crystal	space group	system	experiment	theory	remark	result
Na2TlInBr4	P2/m	+3% uniaxial strain along [100]	-	N12	-	volume per atom 32 Å3/atom
Hf2S	P63/mmc	+0.75% biaxial strain in the (0001) plane	-	MACE-MPA-0 (machine-learned potential)	-	total energy per atom referenced to zero strain 2.278 meV atom⁻¹; average in-plane normal stress (+ tensile, − compressive) 2.440 GPa
Ag2LiAsTe4	I-4	-	-	PET-OMAD-S (machine-learned potential)	-	formation energy from the elements -0.1 eV/atom
VRuIrGa	F-43m, No. 216	-	-	MACE-MPA-0 (machine-learned potential)	-	volume per atom 14 Å3/atom
Sn3GeSe4	Pm	-	-	r2SCAN	-	calculated lowest direct bandgap 1.195 eV
CsTaN2	I-42d, No. 122	-	CsTaN2 (Fd-3m): band gap 2.2 eV (powder, diffuse reflectance)	HSE06	-	calculated lowest direct bandgap 3.288 eV
ZrSnPt6	Fm-3m	-	-	PET-OMAD-S (machine-learned potential)	-	formation energy from the elements -0.7 eV/atom
Hf2ZrS2Se4	C2/m, No. 12	ε_biax = -1% in the (001) plane	-	PET-OMat-S+D3(BJ) (machine-learned potential)	without LO-TO splitting	highest phonon wavenumber at q = 0 (without LO–TO splitting) 311 cm⁻¹